Simulation summary

1. BaIrZnIn (space group R3m): DFT-PBEsol ρ × λ (directional average) 18.62 10⁻¹⁶ Ω m², in-plane ρλ product 15.86 10⁻¹⁶ Ω m², bulk resistivity × MFP, c direction 28.56 10⁻¹⁶ Ω m², Poisson's ratio (Hill) 0.353, longitudinal acoustic velocity (polycrystalline average) 3.162 km s⁻¹, isotropic aggregate V_S 1.505 km s⁻¹
2. Sr3ZnN2O (space group P4/mmm): WC (remark: doubtful) average electron effective mass 0.55 mₑ
3. AuPdSb (space group P2₁3): DFT-r2SCAN softest optical mode frequency at q = 0 (negative if unstable) 18.02 cm-1
4. FrTl₂NbS₄ (space group I-42m): DFT-r2SCAN (remark: without LO-TO splitting) highest-frequency Γ mode without LO–TO splitting 417 cm-1
5. Sr₂Zn₂GeSn (space group P-6m2), with the lattice vectors of Ba₂Zn₂GeSn: DFT-PBEsol ρ_ph(300 K) in the ab plane 65.23 micro-ohm cm, phonon-limited resistivity along the c axis at room temperature 221.7 micro-ohm cm, λ_ep 0.308, electronic MFP λ_e (T = 300 K) 5.907 nm
6. AgLa₃Y₂ (space group P4/mmm): DFT-PBEsol elastic stiffness coefficient c33 44.23 GPa, elastic stiffness coefficient c44 26.04 GPa, direction-averaged Drude plasma frequency 3.352 eV, free-carrier plasma energy in the ab plane 3.878 eV, intraband plasma frequency ω_p (E ∥ c) 1.907 eV, ρ × λ (directional average) 14.05 10⁻¹⁶ Ω m²
7. Sr₆Se₃TeS₂ (space group C2/m): r²SCAN0 calculated bandgap 3.88 eV
8. Sr₂IrH₅ (space group I4mm), [001] axis strained uniaxially by +1.2%: GW (G0W0 from HSE06) calculated direct band gap 1.899 eV
9. LiAgPb₂Br₆ (space group R3): TASK average electron effective mass 1.16 mₑ
10. KLa₂NbO₆ (space group C2/m): DFT-PBEsol atomic volume 15.4 Å³/atom
11. C49 titanium disilicide: DFT-HSE06 ΔH_f -0.59 eV per atom [measured: TiSi2 (Fddd): formation enthalpy = -160 kJ/mol (mass spectrometry)]
12. hydrogen chloride (space group P6₃mc): DFT-r2SCAN atomic volume 21.0 Å³/atom [measured: HCl (Cmc21): volume = 19.77 Å³/atom (diffraction)]
13. Rb₅KO₂Te (space group P4/mmm): SevenNet-l3i5 (machine-learned potential) isotropic shear modulus μ (Hill approximation) 6.09 GPa, polycrystalline Young's modulus (Hill) 16.01 GPa, elastic stiffness coefficient c11 24.49 GPa, elastic stiffness coefficient c12 6.59 GPa, elastic stiffness coefficient c13 10.20 GPa, elastic stiffness coefficient c33 26.27 GPa
14. ScAlB2N4 (space group Pm): PET-MAD-S 1.6 (machine-learned potential) ΔH_f -1.16 eV per atom
15. Sc₂HfN₂ (space group R-3m): rVV10 near-Fermi-level density of states (DOS, window half-width ≈ 0.2 eV) 0.568 states/eV per atom, isotropic shear modulus μ (Hill approximation) 48.99 GPa, polycrystalline Young's modulus (Hill) 131.6 GPa, elastic stiffness coefficient c11 314.4 GPa, elastic stiffness coefficient c12 75.42 GPa, elastic stiffness coefficient c13 55.31 GPa
16. CaAg₂In (space group Fm-3m): rSCAN near-Fermi-level density of states (DOS, window half-width ≈ 0.2 eV) 0.417 states/eV per atom, ⟨v_F⟩ 8.372 10⁵ m/s